DFT results

AuSbAs in P3m1 | rev-vdW-DF2 | atomic volume 22.8 Å³ per atom
rhombohedral TlAsF6 in R-3m | DFT-PBEsol | atomic volume 15.9 Å³ per atom
tetragonal Ga2BiSb in P-4m2 | PET-OMAD-S (machine-learned potential) | atomic volume 30.0 Å³ per atom
rhombohedral Cd5STe4 in R3m, under uniaxial strain of -1.6% in the [1-100] direction | DFT-PBEsol | atomic volume 32.0 Å³ per atom
hexagonal Ti4Mg3 in P6/mmm | rMS-RPBEl | atomic volume 19.2 Å³ per atom
InScO2 in R-3m | SevenNet-l3i5 (machine-learned potential) | atomic volume 16.0 Å³ per atom
orthorhombic Cs3Na3H4F2 in Amm2 | SevenNet-l3i5 (machine-learned potential) | atomic volume 23.2 Å³ per atom
tetragonal PdZn2 in P4/mmm | rSCAN | atomic volume 17.2 Å³ per atom
orthorhombic ZrSe5 in Cmcm, under uniaxial strain of -2.4% in the [001] direction | optB86b-vdW | atomic volume 25.8 Å³ per atom
tetragonal ZnAl2S4 in P-42m | DFT-r2SCAN | atomic volume 20.6 Å³ per atom; vs experimental value: ZnAl2S4 (Fd-3m): volume 17.88 Å³/atom (diffraction)
Ba3In2As3P in C2, at 3 GPa | DFT-HSE06 | atomic volume 29.9 Å³ per atom
orthorhombic HfTaPt4 in Cmmm | TM | atomic volume 16.4 Å³ per atom
trigonal InAl2P2As in P3m1 | GFN1-xTB (tight binding) | atomic volume 23.1 Å³ per atom
monoclinic Sn5GeSi3C in Cm, (001)-plane biaxial strain: -4.5% | DFT-HSE06 | atomic volume 23.4 Å³ per atom
Re2GaC in R3m | SevenNet-0 (machine-learned potential) (remark: doubtful: it relaxed to a cell whose proportions differ from the given one's by over 8%) | atomic volume 13.0 Å³ per atom
monoclinic Al3GaP2Sb2 in C2 | PET-OMAD-S+D3(BJ) (machine-learned potential) | atomic volume 23.5 Å³ per atom